DFT (r2SCAN) run on Ir1 Mo1 Ta2 (P4/mmm), on the lattice of Ta2MoCo (remark: doubtful: differences from other cells or methods may come from unequal k-meshes, smearings or other settings) finished: lowest optical phonon at the zone centre (negative if imaginary) = 119.9 cm⁻¹
HSEsol run on Pt2 Ta1 (Immm), at 3 GPa finished: lowest optical phonon at the zone centre (negative if imaginary) = 116.6 cm⁻¹
PET-MAD-S 1.6+D3(BJ) (machine-learned potential) run on CuAu-ordered copper indium sulfide (P-4m2), -1% biaxial strain in the (001) plane (remark: without LO-TO splitting) finished: highest zone-center phonon = 316 cm-1 [expt.: unstrained CuInS2 (I-42d): highest zone-centre phonon 328 cm⁻¹ (infrared spectroscopy)]
DFT-PBEsol run on ordered CdSe0.75S0.25 (Amm2) (remark: doubtful) finished: mean electronic relative permittivity = 6.991, long-wavelength refractive index (mean over directions) = 2.644 [expt.: CdSe0.75S0.25 (alloy, P63mc): refractive index 2.38 (film, transmission)]